Computed values

## CdZn3Mg4Te8 (C2)
LDA results
ΔEf: -0.5 eV/atom

## Al2CuCoRh2Ti2 (P-4m2)
LDA results
lowest zone-center optical phonon frequency (negative if imaginary): 114.3 1/cm

## NiPtMo4 (P2/m)
MACE-MPA-0 (machine-learned potential) results
remark: without LO-TO splitting
highest-frequency Γ mode without LO–TO splitting: 201 1/cm

## Pb6Sn3Si5 (R3m)
PBEsol results
DOS near EF (about ±0.4 eV): 0.266 states/eV per atom

## CuBiSrS2Se (Cmcm)
SCAN0 results
calculated lowest direct bandgap: 3.004 eV

## Heusler TiCo2Al (Fm-3m)
PBEsol results
net magnetic moment μ: 0.2 Bohr magnetons per atom
lab value: saturation moment per atom 0.177 μB (L2_1)

## Mg7CdS6Se2 (P3m1)
PBEsol results
CBM effective mass: 0.26 m_e

## Pb3FeNb2O9 (P-3m1)
r²SCAN results
density ρ: 8.530 g/cm³
average nearest-neighbor distance ⟨dNN⟩: 2.146 Å
unit-cell edge length a: 5.699 Å
cell length c: 6.972 Å
average nearest-neighbor distance at the 12-coordinate Pb site: 2.849 Å

## La2BiO2 (I4/mmm)
PBEsol results
unit-cell edge length a: 4.031 Å
cell length c: 14.05 Å
density ρ: 7.549 g/cm³
average nearest-neighbor distance ⟨dNN⟩: 2.613 Å
lab value: a = 4.084 Å (powder)

## antiperovskite GaNi3C
SOGGA results
calculated band gap Eg: 0.0 eV

## C6H16O4P2 (P-1)
HSE06+D3(BJ) results
calculated band gap Eg: 4.8 eV

## C2H6Zn (P2_1/c)
HSE06+D3 results
calculated lowest direct bandgap: 5.671 eV

## CuNa2SbS4 (Amm2), (001)-plane biaxial strain: -3%
vdW-DF2 results
remark: doubtful
DOS near EF (about ±0.2 eV): 0.685 states/eV per atom

## CdGeP2 (Cm)
r2SCAN-L results
remark: doubtful: it includes the strain energy of another functional's geometry
ΔEf: 0.0 eV/atom
lab value: CdGeP2 (I-42d): formation enthalpy -0.252 eV/atom

## SnPSe (Pnna), (001)-plane biaxial strain: -2%
r2SCAN+rVV10 results
unit-cell edge length a: 5.205 Å
unit-cell parameter b: 10.39 Å
cell length c: 12.08 Å
density ρ: 4.649 g/cm³
average nearest-neighbor distance ⟨dNN⟩: 2.416 Å
distance from tin to the closest atom in its first coordination shell: 2.524 Å

## Li3SbSSe3 (R3m)
r²SCAN results
remark: without LO-TO splitting
highest-frequency Γ mode without LO–TO splitting: 412 1/cm

## C10H10Cl4N2Zn (P2_1/c)
HSE06+D3(BJ) results
remark: doubtful: the cell isn't fully relaxed
calculated lowest direct bandgap: 3.432 eV
harmonic average of the effective mass of holes over crystal directions: 4.398 m_e

## SnSb4Se7 (P-3m1)
r2SCAN+rVV10 results
C33: 42.50 GPa
C44: 23.22 GPa
ν (Hill average): 0.245

## Ge2HgS2Te (P-3m1)
AM05 results
DOS near EF (about ±0.2 eV): 0.088 states/eV per atom

## C18H4Cl4As4S4 (P-1), 1 GPa
SCAN+rVV10 results
calculated band gap Eg: 0.9 eV

## ZnMg2O3 (P2_1/m)
r2SCAN+rVV10 results
ΔEf: -2.6 eV/atom

## MnN2Se2 (P-3m1), (0001)-plane biaxial strain: -1.5%
rev-vdW-DF2 results
DOS near EF (about ±0.2 eV): 0.265 states/eV per atom
spin polarisation of the electronic states near the Fermi level: -47.87 %
maximum local spin moment: 2.667 Bohr magnetons
E_strain: 2.420 meV atom⁻¹
direction-averaged in-plane stress σip (positive for tension): -1.164 GPa

## MnMo2 (I4/mmm)
PBEsol+DMFT results
remark: not the ground state
calculated band gap Eg: 0.0 eV

## Hg2Cd3S4Se (I-4m2)
LDA results
calculated band gap Eg: 0.3 eV

## In2CN2O2 (P6_3/mmc)
PBEsol results
bulk modulus: 141 GPa

## W2Zr3 (I4/mmm), +0.8% strain applied along the [001] axis
r2SCAN+SOC results
DOS near EF (about ±0.2 eV): 1.426 states/eV per atom
E_strain: 0.208 meV atom⁻¹
uniaxial normal stress (compression negative): 0.589 GPa

## Zr5Se4 (I4/m), -1% strain applied along the [110] axis
PET-MAD-S 1.6 (machine-learned potential) results
volume per atom: 22 Å³ per atom

## CuAu-ordered copper indium sulfide, (001)-plane biaxial strain: -1.6%
evGW0@r2SCAN results
calculated band gap Eg: 0.6 eV
lab value: unstrained CuInS2 (chalcopyrite, I-42d): band gap 1.5 eV

## TiCoIrAl (P4222), on the lattice of TiCoNiAl
r²SCAN results
net magnetic moment μ: 0.2 Bohr magnetons per atom

## Co2Ti3ZrGe2 (Pm)
LDA results
calculated band gap Eg: 0.0 eV

## W2Hf3Se9Te (P3m1)
HSE06 results
calculated band gap Eg: 0.0 eV

## Cd2SnS2Te (P3m1)
PBEsol results
DOS near EF (about ±0.2 eV): 0.128 states/eV per atom